{"compound": "MgGeN2", "space_group": "R3m", "system": "-0.5% uniaxial strain along [0001]", "expt.": "MgGeN2 (Pna21): band gap = 4.28 eV (film, optical transmittance)", "method": "r2SCAN50", "calculated VBM–CBM gap [eV]": 4.7}
{"compound": "Hg2In3Na3Te8", "space_group": "#81", "system": "P = 1.5 GPa", "method": "DD-r2SCANH", "calculated VBM–CBM gap [eV]": 1.7}
{"compound": "Ag3NbS2SeTe", "space_group": "#8", "method": "HSE06 hybrid DFT", "calculated VBM–CBM gap [eV]": 2.1}
{"compound": "Mg2O3Zn", "space_group": "#139", "system": "-2.4% [110] uniaxial strain", "method": "HSE06 hybrid DFT", "calculated VBM–CBM gap [eV]": 4.3}
{"compound": "HgTe", "space_group": "F-43m", "system": "+1.5% biaxial strain in the (110) plane", "expt.": "unstrained HgTe (F-43m): band gap = 0.0 eV (300 K)", "method": "HSE06 hybrid DFT", "calculated VBM–CBM gap [eV]": 0.0}
{"compound": "CaHf2O7Zr", "space_group": "#5", "system": "(001) plane strained biaxially by +1%", "method": "revM06", "calculated VBM–CBM gap [eV]": 7.7}
{"compound": "wurtzite CSi", "system": "+1.6% [1-100] uniaxial strain", "expt.": "unstrained CSi (2H, P63mc): band gap = 3.2 eV", "method": "DFT (PBEsol)", "calculated VBM–CBM gap [eV]": 2.1}
{"compound": "NaSeTeY", "space_group": "#24", "system": "(001) plane strained biaxially by +1.6%", "method": "r2SCAN meta-GGA", "calculated VBM–CBM gap [eV]": 2.5}
{"compound": "ordered Hf0.75Zr0.25S2", "space_group": "#6", "method": "evGW0@PBEsol", "calculated VBM–CBM gap [eV]": 1.9}
{"compound": "antifluorite Li2O", "system": "+2.4% [110] uniaxial strain, lateral dimensions fixed", "expt.": "unstrained Li2O (Fm-3m): band gap = 8.0 eV (single crystal)", "method": "HSE06 hybrid DFT", "calculated VBM–CBM gap [eV]": 6.5}
{"compound": "ordered In0.75Ga0.25BiS", "space_group": "#1", "method": "HSE06+D3(BJ)", "calculated VBM–CBM gap [eV]": 0.8}
{"compound": "Hf2S6Ti", "space_group": "#164", "system": "(0001) plane strained biaxially by +2%", "method": "HSE06+D3", "calculated VBM–CBM gap [eV]": 1.4}
{"compound": "AsGa5N2Sb2", "space_group": "#8", "method": "HSE06 hybrid DFT", "calculated VBM–CBM gap [eV]": 0.0}
{"compound": "HgZn4Te5", "space_group": "I-4m2", "system": "at 6 GPa", "method": "HSE06 hybrid DFT", "calculated VBM–CBM gap [eV]": 2.0}
{"compound": "InAlP2", "space_group": "P3m1", "expt.": "In0.5Al0.5P (zincblende random alloy, F-43m): smallest direct gap = 2.6 eV (film, low-temperature optical absorption)", "method": "WC", "calculated VBM–CBM gap [eV]": 1.4}
{"compound": "Rb2AuF", "space_group": "R-3m", "method": "revM11", "calculated VBM–CBM gap [eV]": 6.2}
{"compound": "K2AlTlI6", "space_group": "R3", "system": "on the lattice of K2ScTlI6", "method": "HSE06 hybrid DFT", "calculated VBM–CBM gap [eV]": 2.7}
{"compound": "Ag2AsO8PSr2", "space_group": "#38", "system": "-1% [010] uniaxial strain", "method": "DD-RSH-CAM", "remark": "doubtful: the differences between the cells may be largely numerical noise or rounding", "calculated VBM–CBM gap [eV]": 5.5}
{"compound": "ordered Ga0.25Al0.75As0.5P0.25Sb0.25", "space_group": "#6", "system": "(001) plane strained biaxially by -0.5%", "method": "M11", "calculated VBM–CBM gap [eV]": 5.0}
{"compound": "Ca2Se4TeZn3", "space_group": "#160", "method": "M06-SX", "calculated VBM–CBM gap [eV]": 1.5}
{"compound": "Cl2HgSb2Se2", "space_group": "#12", "method": "HSE06 hybrid DFT", "calculated VBM–CBM gap [eV]": 1.3}
{"compound": "F6FrPt", "space_group": "#166", "system": "(0001) plane strained biaxially by +1%", "method": "HSE03", "calculated VBM–CBM gap [eV]": 0.0}
{"compound": "Cd2PbSeTe2", "space_group": "#8", "system": "+0.75% [010] uniaxial strain", "method": "mBJ", "calculated VBM–CBM gap [eV]": 2.0}
{"compound": "AgCuS4Sc2", "space_group": "#121", "method": "r2SCAN meta-GGA", "calculated VBM–CBM gap [eV]": 1.6}